First-principles data

Crystal & Space group & Functional & Remark & Theoretical energy band gap [eV] & experiment \\
\hline
Sr$_{3}$Cr$_{2}$MoO$_{9}$ & P$\bar{3}$m1 & r2SCAN+U & - & 1.44 & - \\
Ba$_{3}$Al$_{2}$As$_{4}$ & C2/c & hybrid DFT (HSE06) & - & 1.62 & - \\
SnAs$_{3}$ & R$\bar{3}$m & DFT (r2SCAN) & - & 0.00 & - \\
Zr$_{6}$NiS$_{2}$ & P$\bar{6}$2m & DFT (r2SCAN) & - & 0.00 & - \\
LaAg$_{2}$GaSn & P4/nmm & DFT (r2SCAN) & - & 0.00 & - \\
Pb$_{5}$I$_{2}$F$_{8}$ & R3m & hybrid DFT (HSE06) & - & 3.73 & - \\
FeInF$_{5}$ & Immm & r2SCAN+U & - & 2.48 & - \\
C14H30CoN2O16 & P-1 & hybrid DFT (HSE06) & - & 3.97 & - \\
YAg$_{3}$Pd$_{4}$O$_{12}$ & Im$\bar{3}$ & hybrid DFT (HSE06) & - & 0.00 & - \\
NaZnFe$_{2}$(PO$_{4}$)$_{3}$ & P2$_{1}$2$_{1}$2$_{1}$ & hybrid DFT (HSE06) & - & 3.96 & - \\
Sr$_{4}$Ga$_{2}$O$_{7}$ & P2$_{1}$/c & DFT (r2SCAN) & - & 3.82 & - \\
AgAlTeS & Cc & GW (G₀W₀@r2SCAN) & - & 2.70 & - \\
Cs$_{3}$DyY$_{2}$Se$_{6}$ & C2/m & hybrid DFT (HSE06) & 4f levels left out & 2.61 & - \\
calcium magnesium silicide (CaMgSi) & P4/nmm & hybrid DFT (HSE06) & - & 0.47 & CaMgSi (Pnma): band gap = 0.26 eV (photoemission) \\
Rb$_{2}$U$_{3}$S$_{6}$ & C2/m & hybrid DFT (HSE06) & - & 0.32 & - \\
Mg$_{3}$Pt$_{2}$Cu & Cmmm & DFT (r2SCAN) & - & 0.00 & - \\